Simulation summary

[HSE06 hybrid DFT] F3 Ni1 O1 (C2/m, no. 12), -2.4% uniaxial strain along [010] (remark: doubtful: the run may have ended in a false, metastable or unconverged electronic or spin state): highest spin magnetic moment among all atomic sites = 1.171 μB
[rigid-ion Morse (force field)] high-temperature hexagonal barium monoaluminate, +1.2% biaxial strain in the (0001) plane: V/N = 15.0 Å3/atom; vs experiment: unstrained BaAl2O4 (P6322): volume = 14.82 Å³/atom (diffraction)
[GW (G₀W₀@HSE06)] InSb3S2Te4 (Pm), +1% biaxial strain in the (001) plane: theoretical band gap = 0.60 eV
[SOGGA11-X] Cr1 F6 Tl1 (R-3, no. 148), +1.5% biaxial strain in the (0001) plane, other dimensions held: highest spin magnetic moment among all atomic sites = 2.863 μB
[r2SCAN meta-GGA] B1 In2 N2 Sb1 (P3m1, no. 156): density of states N(E) averaged over approximately EF ± 0.4 eV = 0.118 states/eV per atom
[r2SCAN meta-GGA] NbCuNi (Pma2): cell parameter a = 4.820 Å, b-axis length = 6.783 Å, c-axis length = 4.821 Å, density = 9.066 g/cm3, mean distance to the closest neighbouring atom = 2.508 Å
[HSE06 hybrid DFT] Cd2 S1 Sn2 Te3 (P4mm, no. 99): theoretical band gap = 0.00 eV
[r2SCAN meta-GGA] Sc4TiMnCu6 (P-3m1): magnetization M = 0.37 μB/atom
[r2SCAN meta-GGA] F1 K1 Ni4 O5 (Cmmm, no. 65): highest spin magnetic moment among all atomic sites = 1.490 μB
[DFT (PBEsol)] Ti3Ru2Cu (P-3m1): V/N = 14.1 Å3/atom
[r2SCAN+rVV10] CS2 (P42/mnm), at 3 GPa: V/N = 21.0 Å3/atom
[HSE06 hybrid DFT] Ag3 Sn5 (Cm, no. 8): formation energy per atom = 0.13 eV atom⁻¹
[r2SCAN meta-GGA] Co3 Si5 W1 (I-4m2, no. 119): V/N = 13.1 Å3/atom
[DFT (PBEsol)] Zr4CrN5 (R-3m), +1.2% uniaxial strain along [0001]: mean transverse strain ε_trans = -0.325 %
[DFT (PBEsol)] La2TiN2S2 (I4/mmm) (remark: doubtful: the gap is so narrow that the bands may be inverted): direction-averaged hole mass mh (harmonic mean) = 0.220 m_0
[PET-OMAD-S (machine-learned potential)] Ag2 Ge1 Se4 Zn1 (I-42m, no. 121): V/N = 24.2 Å3/atom
[DFT-LDA] Cd1 Pb3 S1 Se3 (Immm, no. 71), Imm2 order with 42% unlike pairs (remark: doubtful: the gap is so narrow that the bands may be crossed or inverted): theoretical band gap = 0.09 eV
[PET-OMat-S (machine-learned potential)] Ti2V2SiGe (I4mm): V/N = 14.9 Å3/atom
[DFT (PBEsol)] Au5 Zn3 (P4/mmm, no. 123), at 20 GPa: V/N = 14.3 Å3/atom
[PBEsol+DMFT] Ag3 Co2 Cu4 In1 (Amm2, no. 38): largest persistent d-electron local moment in the paramagnet = 1.407 μB, largest unscreened (instantaneous) d-shell local moment = 1.756 μB, quasiparticle mass enhancement = 4.871
[DFT (PBEsol)] Ca3 Cu2 O5 (Immm, no. 71), -1% biaxial strain in the (010) plane: V/N = 11.8 Å3/atom
[r2SCAN meta-GGA] C2 Cr2 Ta1 (R-3m, no. 166): formation energy per atom = -0.09 eV atom⁻¹
[SCAN] Ag1 Al6 Co2 Cu1 (P3m1, no. 156), at 3 GPa: theoretical band gap = 0.00 eV
[r2SCAN+rVV10] As3 Fe2 Ti2 Zr2 (Imm2, no. 44): density of states N(E) averaged over approximately EF ± 0.4 eV = 0.602 states/eV per atom, degree of spin polarisation around EF = -29.59 %, highest spin magnetic moment among all atomic sites = 2.380 μB
[evGW0@r2SCAN] Be1 Hg3 S4 (R3m, no. 160): theoretical minimum direct band gap = 0.884 eV
[DFT (PBEsol)] Ga1 In1 N4 Sn1 Zn1 (Amm2, no. 38), Cm order with 50% unlike pairs: energy relative to the Pm ordering = 17.03 meV per atom
[DFT (PBEsol)] InGa4P2N2Sb (Cm), at 7.5 GPa: density of states N(E) averaged over approximately EF ± 0.2 eV = 0.080 states/eV per atom
[r2SCAN0] corundum-type Mg₄Ta₂O₉ (P-3c1, no. 165), +3% biaxial strain in the (11-20) plane, other dimensions held: theoretical minimum direct band gap = 6.983 eV
[DFT (PBEsol)] Cu3AgO4 (Cmmm): density of states N(E) averaged over approximately EF ± 0.4 eV = 0.558 states/eV per atom, energy relative to the Fmmm ordering = 24.59 meV per atom
[PET-OMat-S (machine-learned potential)] Ge1 Mo1 Pt1 (Pnma, no. 62): wavenumber of the lowest-lying optical phonon at the Brillouin zone centre (negative if imaginary) = 65.83 cm^-1
[HISS] Al2 Co8 Mo1 W1 (P3m1, no. 156): density of states N(E) averaged over approximately EF ± 0.4 eV = 0.331 states/eV per atom, degree of spin polarisation around EF = 0.35 %, highest spin magnetic moment among all atomic sites = 1.977 μB
[DFT-LDA] MnFeHfSn2 (I-4m2): density of states N(E) averaged over approximately EF ± 0.2 eV = 0.726 states/eV per atom, degree of spin polarisation around EF = -0.69 %, elastic constant C11 = 127.5 GPa, elastic constant C12 = 145.7 GPa, elastic constant C13 = 103.0 GPa, elastic constant C33 = 176.1 GPa